{"formula": "Cd4SSeTe2", "sg": "R3m, #160", "xc": "MACE-MPA-0 (machine-learned potential)", "remark": "without LO-TO splitting", "ω_max(Γ) [cm⁻¹]": 246}
{"formula": "In2Ga3AlAs6", "sg": "Cm", "xc": "PET-OMat-S (machine-learned potential)", "atomic volume [Å³ per atom]": 25.6}
{"formula": "SnSiGe2O8", "sg": "Imm2", "xc": "DFT (PBEsol)", "atomic volume [Å³ per atom]": 9.7}
{"formula": "CoPdNi2 intermetallic", "sg": "C2/m, #12", "case": "uniaxially strained by +1% along [100]", "xc": "DFT (PBE)", "total magnetic moment per atom [μ_B/atom]": 0.86}
{"formula": "InGaPAs", "sg": "P3m1", "xc": "RPBE+D3", "theoretical direct gap Eg,dir [eV]": 0.639}
{"formula": "HfSiO4", "sg": "P-3m1, #164", "case": "at 0.5 GPa", "xc": "DFT (PBE)", "lattice constant a [Å]": 5.539, "unit cell dimension c [Å]": 10.18, "density [g/cm³]": 3.322, "average nearest-neighbor distance ⟨dNN⟩ [Å]": 1.746, "min. Si–1NN distance [Å]": 1.624, "maximum first-shell Si–neighbour separation r_max [Å]": 1.670, "expt.": "HfSiO4 (hafnon, I41/amd) at ambient pressure: density 6.97 g/cm³ (calculated from X-ray cell, synthetic)"}
{"formula": "hcp Ni", "case": "ferromagnetic", "xc": "DFT (r2SCAN)", "DOS within ~0.4 eV of EF [states/eV per atom]": 1.458, "spin polarization ratio near the Fermi energy [%]": -79.29, "highest spin magnetic moment among all atomic sites [μB]": 0.706, "expt.": "Ni (Fm-3m): ordered moment 0.6 μB (for Ni, reduced to saturation at 0 K)"}
{"formula": "hafnium niobium carbide (Hf3Nb3C4)", "sg": "P3m1, #156", "xc": "PET-OMAD-S (machine-learned potential)", "E_form [eV atom⁻¹]": -0.60}
{"formula": "Na2AlBC2", "sg": "P-6m2, #187", "xc": "DFT (PBEsol)", "remark": "doubtful", "atomic volume [Å³ per atom]": 12.5}
{"formula": "Fe3Pd2 intermetallic", "sg": "P4/mmm, #123", "xc": "SevenNet-l3i5 (machine-learned potential)", "polycrystalline shear modulus in the Voigt-Reuss-Hill approximation [GPa]": 49.83, "modulus of elasticity (Hill average) [GPa]": 137.8, "elastic stiffness coefficient c11 [GPa]": 265.0, "elastic stiffness coefficient c12 [GPa]": 125.5, "elastic stiffness coefficient c13 [GPa]": 181.7, "elastic stiffness coefficient c33 [GPa]": 287.6}
{"formula": "indium gallium aluminum nitride (InGa3Al2N6)", "sg": "Cm, #8", "case": "sheared by +2.25% between the [100] and [010] axes", "xc": "DFT (PBE)", "theoretical bandgap [eV]": 1.59}
{"formula": "Ta2WRu", "sg": "P4/mmm", "case": "-3% uniaxial strain along [110]", "xc": "DFT (PBEsol)", "lattice constant a [Å]": 3.150, "unit cell dimension c [Å]": 6.402, "density [g/cm³]": 16.93, "average nearest-neighbor distance ⟨dNN⟩ [Å]": 2.701, "min. Ta–1NN distance [Å]": 2.700, "maximum first-shell Ta–neighbour separation r_max [Å]": 2.785}
{"formula": "gallium phosphide (GaP)", "sg": "R-3m, #166", "case": "(0001) plane strained biaxially by +1.2%", "xc": "HSE06@PBE", "theoretical direct gap Eg,dir [eV]": 1.826, "expt.": "unstrained GaP (F-43m): smallest direct gap 2.74 eV (approximate)"}
{"formula": "Mn2ZnGe2O7", "sg": "P-421m", "xc": "PBE+U", "total magnetic moment per atom [μ_B/atom]": 0.00}
{"formula": "bismuth fluoride (BiF3)", "sg": "Pm-3m, #221", "xc": "GW (G0W0 from PBE)", "theoretical bandgap [eV]": 4.90}
{"formula": "Nb2AlC MAX phase", "sg": "P63/mmc", "case": "at 3 GPa", "xc": "DFT (LDA)", "theoretical bandgap [eV]": 0.00, "expt.": "Nb2AlC (MAX phase, P63/mmc) at ambient pressure: band gap 0 eV (a metal, no gap)"}